crystal, space group, case, functional, remark, result, observed
Al₆PAs₅, "R3, rhombohedral", -, r2SCAN meta-GGA, -, hole mass (harmonic mean over directions) 0.358 m_e, -
TiPd₇Cu₄ intermetallic, "P3̄m1, trigonal", -, EAM (force field), -, elastic constant C11 215.0 GPa; elastic constant C12 124.3 GPa; elastic constant C13 93.98 GPa; elastic constant C33 248.0 GPa; elastic constant C44 17.69 GPa, -
ZnCdHgO3, C2/m, -, MACE-MPA-0 (machine-learned potential), -, elastic Debye temperature 236.4 K, -
Ga4PAs3, P-4m2, -, HISS, -, calculated widest gap near the Fermi level 2.074 eV; calculated gap between filled and empty levels 2.074 eV, "Ga4PAs3 (alloy, F-43m): band gap 1.72 eV (film, photoluminescence)"
CoNi5S8, I-4m2, "neutral S vacancy (next to 4 Ni), 28-atom cell", r2SCAN+rVV10, -, density of states within about 0.4 eV of the Fermi level 0.505 states/eV per atom, -
hafnium molybdenum carbide Hf₂Mo₂C₃, "C2/m, monoclinic", "(001) slab, 5.2 Å thick layer", HSE06 hybrid DFT, doubtful: it includes the strain energy of another functional's geometry, surface energy 2.48 J/m², -
columbium (101̄0) surface, "P6₃/mmc, hexagonal", 9.4 Å thick layer, HSE06 hybrid DFT, -, calculated band gap 0.00 eV, "bulk Nb (Im-3m): band gap 0 eV (a metal, no gap)"
yttrium platinum arsenide Y₂PtAs₂, -, "(112̄0) slab, thickness ≈ 8 Å, indices referred to the ordered cell, Ni substituted for the outermost Pt", r2SCAN meta-GGA, -, ionization potential 3.65 eV, -